| formula | symmetry | method | remark | result | observed |
|---|---|---|---|---|---|
| tetragonal LiOH (anhydrous lithium hydroxide) | P4/nmm | SCAN | - | volume per atom 8.7 Å^3/atom | volume 9.08 Å³/atom (diffraction) |
| dhcp lanthanum metal | P6₃/mmc | revPBE | - | B0 24 GPa | bulk modulus 24.3 GPa (dhcp) |
| L12 FeNi₃ | Pm3̄m | vdW-DF2 | - | net magnetization 1.20 μB per atom | saturation moment per atom 1.2 μB (Cu3Au type, 0 K, ordered state) |
| C14 ScFe₂ | - | r2SCAN | - | net magnetization 1.14 μB per atom | net moment 0.967 μB/atom (at 4.2 K, by magnetometry) |
| Heusler Mn₂VAl | Fm3̄m | HSE06+D3 | - | spin moment per Mn atom 3.78 μB; spin moment per V atom 2.40 μB | ordered moment 1.5 μB (for Mn, give or take 0.3, by neutron diffraction), ordered moment 0.9 μB (for V, by neutron diffraction) |
| cubic Cu₂NiSn | Fm3̄m | PBE | - | volume per atom 14.0 Å^3/atom | volume 13.26 Å³/atom (diffraction) |
| monoclinic CuP₂ (copper diphosphide) | P2₁/c | MS2 | - | E_f -0.08 eV per atom | formation enthalpy -29 kcal/mol, or -0.419 eV/atom (298 K) |
| layered perovskite SRO214 | - | PBE0 | in its own antiferromagnetic order | net magnetization 0.00 μB per atom | - |